First-principles data

Q: What does HSE06 give for barium fluorozirconate (Fm-3m, #225) (-1.5% equibiaxial strain in (110))?
A: The calculated electronic band gap is 9.2 eV.

Q: What does SOGGA give for Pt5Cu2Al7 (Cmmm, #65) ((001) biaxial strain, ε_∥ = -2.4%, ε_⊥ = 0)?
A: The calculated electronic band gap is 0.0 eV.

Q: What does GW (G0W0 from PBEsol) give for Hf4SnS7Se3 (P3m1, #156)?
A: The calculated electronic band gap is 1.2 eV.

Q: What does SCAN0 give for Tl2BiSbO8 (Immm)?
A: The calculated electronic band gap is 1.1 eV.

In experiments on unstrained Al4SiO8 (mullite, Pbam), the band gap is 7.7 eV (single crystal, 2:1-mullite).
Task: estimate the HSE06 result for Al4SiO8 (C2/m, #12) ((001) biaxial strain, ε_∥ = -3.6%, ε_⊥ = 0).
Answer: calculated electronic band gap 7.4 eV

In the lab, unstrained UAl3 (Pm-3m) shows a band gap of 0 eV (a metal, no gap).
Q: What does LDA give for uranium trialuminide (Pm-3m, #221) (+2.25% strain along [001], no Poisson relaxation) (remark: not the ground state)?
A: The calculated electronic band gap is 0.0 eV.

Task: estimate the r²SCAN result for Mg6MnO8 (Fm-3m) (+1% uniaxial strain along [001]).
Answer: calculated electronic band gap 2.9 eV

Q: What does HSE06+D3(BJ) give for W2SeTe3 (Pm, #6) (+0.75% equibiaxial strain in (001))?
A: The calculated electronic band gap is 0.0 eV.

Q: What does evGW@r2SCAN give for LiAgCrO4 (I-4, #82)?
A: The calculated electronic band gap is 5.6 eV.

Q: What does PBEsol give for V2CoIrSi2 (P-4m2, #115) (+2% strain along [110], no Poisson relaxation)?
A: The calculated electronic band gap is 0.2 eV.

Task: estimate the PBEsol result for Co6SiGe3 (Cm, #8) ([001] axis strained uniaxially by -2.4%).
Answer: calculated electronic band gap 0.0 eV

Q: What does PBEsol+DMFT give for ZrTiPd2Si2 (P-4m2, #115) (P-4m2 atomic arrangement with 100% mixed pairs)?
A: The calculated electronic band gap is 0.6 eV.

Q: What does LDA give for Mo2W2S7Te (P3m1) (+1.6% uniaxial strain along [11-20])?
A: The calculated electronic band gap is 0.3 eV.

Task: estimate the PBEsol result for CoReO4 (Cmmm, #65).
Answer: calculated electronic band gap 0.0 eV

Task: estimate the HSE06 result for Zr4SnC2Se (P-6m2, #187) ((0001) biaxial strain, ε_∥ = -2.25%, ε_⊥ = 0).
Answer: calculated electronic band gap 0.0 eV

Experiment gives Mg0.5Zn0.5O (alloy) a band gap of 4.5 eV (film).
Task: estimate the r2SCAN+rVV10 result for MgZnO2 (Cm, #8).
Answer: calculated electronic band gap 2.3 eV

Task: estimate the GW (G0W0 from PBE) result for GaAlAs2 (P-4m2).
Answer: calculated electronic band gap 1.8 eV

Task: estimate the LDA result for SrPd2AsP3 (Imm2, #44) (+1.6% equibiaxial strain in (010)).
Answer: calculated electronic band gap 0.0 eV

Q: What does DD-PBE0 give for Pb2Nb2O7 (C2/m, #12)?
A: The calculated electronic band gap is 4.1 eV.

Q: What does HSE06 give for Hf3Nb2C3N2 (I4/mmm, #139)?
A: The calculated electronic band gap is 0.0 eV.

Task: estimate the HSE06 result for MgCd2Zn2O5 (C2221).
Answer: calculated electronic band gap 2.0 eV

Q: What does r²SCAN give for SnPb2Si13 (P-42m, #111) (+2.4% equibiaxial strain in (001)) (remark: doubtful: the gap is so narrow that the bands may be crossed or inverted)?
A: The calculated electronic band gap is 0.1 eV.

In experiments on unstrained BeO (P63mc), the band gap is 10.6 eV.
Q: What does HSE12s give for wurtzite beryllia ([1-100] axis strained uniaxially by -2.4%)?
A: The calculated electronic band gap is 10.1 eV.

Experimentally, CaMoO4 (I41/a) at ambient pressure has a band gap of 4.76 eV (single crystal, optical absorption edge).
Task: estimate the HSE06 result for scheelite-type calcium molybdenum oxide (pressurized to 2 GPa).
Answer: calculated electronic band gap 5.0 eV

Task: estimate the optB88-vdW result for Pt3Cu2Al (Cmmm, #65).
Answer: calculated electronic band gap 0.0 eV

Q: What does HISS give for Nb2Ru3Mo4 (P-3m1, #164)?
A: The calculated electronic band gap is 0.0 eV.

In the lab, unstrained LiNbO3 (trigonal, R3c) shows a band gap of 4.0 eV.
Task: estimate the r²SCAN result for ferroelectric LN (R3c, #161) (+4.5% [0001]/[11-20] shear strain).
Answer: calculated electronic band gap 3.9 eV

Task: estimate the HSE06 result for Fe2Sb3 (R-3c, #167) (+0.75% equibiaxial strain in (0001)).
Answer: calculated electronic band gap 0.0 eV

Q: What does r2SCANh give for Sb4Ta2O11 (P-1, #2) (+1.5% equibiaxial strain in (001))?
A: The calculated electronic band gap is 3.8 eV.

Task: estimate the GFN1-xTB (tight binding) result for CGe14Si (P3m1, #156).
Answer: calculated electronic band gap 0.0 eV

Task: estimate the PBEsol result for Pd6PbSb (Cm, #8).
Answer: calculated electronic band gap 0.0 eV

As measured, unstrained TaV2 (C-15, Fd-3m) has a band gap of 0 eV (a metal, no gap).
Q: What does PBEsol give for TaV2 (Fd-3m, #227) (using the TaMo2 cell parameters)?
A: The calculated electronic band gap is 0.0 eV.